We ran HSE06@PBE on a 2D sheet of monoclinic MoWS$_{2}$Se$_{2}$ in Cm, No. 8 (1 layer) and found that its theoretical minimum direct energy gap is 2.148 eV. As measured, MoWS2Se2 (alloy, P63/mmc) has an optical gap of 1.74 eV (nanostructure, UV-Vis absorbance). When triclinic Sn$_{4}$Se$_{5}$S$_{3}$ in P1, No. 1 is calculated with r²SCAN, the m$_{e}$* is 0.30 m_e. When a (100)-oriented Cu2Sb-type manganese aluminum germanide surface in P4/nmm, No. 129 (9.6 Å film) is calculated with rVV10, the density of states N(E) averaged over approximately E$_{F}$ ± 0.2 eV is 0.568 states/eV per atom, the spin polarization P close to the Fermi level is -15.62 % and the maximum site-projected spin moment is 2.471 μ_B. When Ba2SrO3 in P-3m1 is calculated with HSE, the theoretical largest spacing between adjacent energy levels near the Fermi level is 3.774 eV and the theoretical electronic gap between occupied and empty levels is 3.774 eV. We ran GGA-PBE on 6H-SiC in P63mc and found that its theoretical largest spacing between adjacent energy levels near the Fermi level is 2.020 eV and its theoretical electronic gap between occupied and empty levels is 2.020 eV. When it is measured, the band gap is 3.02 eV (6H, indirect). We ran GGA-PBEsol on Mg3Ag5 in C222 and found that its enthalpy of formation is -0.2 eV atom⁻¹. When a 2D sheet of orthorhombic Ti$_{2}$N$_{2}$FBr in Pmm2, No. 25 (2 layers) is calculated with PBE+D3(BJ), the mean NN distance is 2.103 Å, the thickness between the outermost atoms is 12.05 Å and the mean interlayer d-spacing is 7.142 Å. We ran GGA-PBE on a (001)-oriented rutile iridium(IV) oxide surface (7.9 Å film) and found that its work function is 4.8 eV. When a (10$\bar{1}$0)-oriented rhombohedral MoTiC$_{2}$ surface in R$\bar{3}$m, No. 166 (5.3 Å film) is calculated with GGA-PBE, the work function is 4.2 eV. When monoclinic ZrHfGe$_{2}$O$_{8}$ in Pm, No. 6 is calculated with WC, the harmonic average of the effective mass of holes over crystal directions is 1.792 m_e. We ran GGA-PBEsol on an Au-for-Pd substitution (AuPd) in tetragonal Pd$_{2}$SrGe$_{2}$ in I4/mmm, No. 139 (1 in 10) and found that its energy of substitution is 0.5 eV. We ran LDA on a (10$\bar{1}$0)-oriented hexagonal PbAgY surface in P$\bar{6}$2m, No. 189 (6.5 Å film) and found that its work function is 3.1 eV. We ran r²SCAN on monoclinic GaInSb$_{2}$ in Cm, No. 8 and found that its unit-cell parameter a is 23.35 Å, its lattice constant b is 4.490 Å, its cell length c is 7.775 Å and its cell angle beta (conventional cell) is 109.4 degrees. When trigonal Fe$_{2}$TiBa$_{3}$O$_{9}$ in P$\bar{3}$m1, No. 164 is calculated with GGA-PBEsol, the unit-cell parameter a is 5.612 Å and the cell length c is 13.63 Å. We ran HSE06@PBE on a (110)-oriented chalcopyrite cadmium germanium diphosphide surface (4.0 Å film) and found that its theoretical minimum direct energy gap is 1.885 eV. Measurements on CdGeP2 (chalcopyrite, I-42d) find a band gap of 1.8 eV (77 K, direct, band-band peak, E parallel to c, undoped, photoluminescence). We ran r²SCAN on the (101) surface of BaCr2As2 in I4/mmm (3.8 Å film) (remark: not the ground state; doubtful) and found that its work function is 3.9 eV. When a (11$\bar{2}$0)-oriented trigonal AlCuAg$_{2}$ surface in P3m1, No. 156 (7.1 Å film) is calculated with EAM (force field), the surface energy σ is 1.2 J m⁻². We ran PBE+D3(BJ) on monoclinic Ga$_{2}$In$_{2}$P$_{2}$SbAs in Cm, No. 8 (remark: doubtful: it includes the strain energy of another functional's geometry) and found that its InGaPSb–InGaPAs mixing energy (Cm endmembers as reference) is 31.38 meV per atom. We ran PET-MAD-S 1.6 (machine-learned potential) on W3Ge2Si4 in C2/m and found that its G$_{VRH}$ is 158.3 GPa, its VRH Young's modulus is 371.5 GPa, its polycrystalline Poisson's ratio ν (Hill average) is 0.174, its polycrystalline longitudinal sound velocity is 6.111 km/s, its S-wave velocity of the polycrystalline material is 3.841 km/s and its Debye temperature from elastic constants is 523.4 K. We ran LDA+U on cubic perovskite rubidium trifluoromanganate in Pm$\bar{3}$m, No. 221 and found that its maximum site-projected spin moment is 4.620 μ_B. When a (10$\bar{1}$0)-oriented rhombohedral MgCdO$_{2}$ surface in R$\bar{3}$m, No. 166 (3.6 Å film) is calculated with r²SCAN, the theoretical minimum direct energy gap is 0.761 eV. When cubic PdFe$_{3}$N in Pm$\bar{3}$m, No. 221 is calculated with GGA-PBE, the unit-cell parameter a is 3.858 Å, the calculated density is 8.324 g cm⁻³, the mean NN distance is 2.089 Å and the average distance d$_{avg}$ from Fe to the 2 nearest atoms is 1.929 Å. Experimentally, PdFe3N (Pm-3m) has a = 3.866 Å (perovskite-like, M on 1a corner site). We ran GGA-PBEsol on a (010)-oriented orthorhombic Sc$_{3}$Y$_{2}$N$_{5}$ surface in Immm, No. 71 (9.3 Å film) and found that its CBM depth below vacuum is 3.3 eV. When a 2D sheet of niobium(IV) selenide (under -0.75% of biaxial strain in its plane) is calculated with GFN1-xTB (tight binding), the density of states N(E) averaged over approximately E$_{F}$ ± 0.4 eV is 1.054 states/eV per atom. When a (110) slab of boron nitride (about 9 Å thick) is calculated with HSE06@PBE, the CBM depth below vacuum is 3.8 eV. When a (100)-oriented orthorhombic CoRh surface in Pmmn, No. 59 (9.1 Å film) is calculated with r²SCAN, the density of states N(E) averaged over approximately E$_{F}$ ± 0.2 eV is 0.843 states/eV per atom, the spin polarization P close to the Fermi level is -45.01 % and the maximum site-projected spin moment is 2.203 μ_B. When Co substituting for Ni in hexagonal NiSe in P63/mmc (1 in 16) is calculated with GGA-PBEsol, the unit-cell parameter a is 3.643 Å, the cell length c is 5.109 Å, the ⟨d⟩ from the doped site to its 8 NNs is 2.464 Å and the per-atom volume change ΔV/V$_{0}$ is -0.333 %. When the (100) surface of BaCdPF in P4/nmm (10.9 Å film) is calculated with r2SCAN+D3(BJ), the surface energy σ is 0.9 J m⁻². We ran GGA-PBE on rutile ruthenia and found that its density of states N(E) averaged over approximately E$_{F}$ ± 0.2 eV is 0.583 states/eV per atom. When monoclinic NbTiCN in C2/m, No. 12 is calculated with GGA-PBEsol, the volume is 10 Å^3/atom. When monoclinic Pt$_{4}$GeSi$_{3}$ in Pm, No. 6 is calculated with GGA-PBE, the average distance d$_{avg}$ from Pt to the 10 nearest atoms is 2.719 Å. We ran r²SCAN on a Ga-for-Si substitution (GaSi) in orthorhombic GeSiO$_{4}$ in Cmmm, No. 65 (1 in 8) and found that its energy of substitution is 4.4 eV.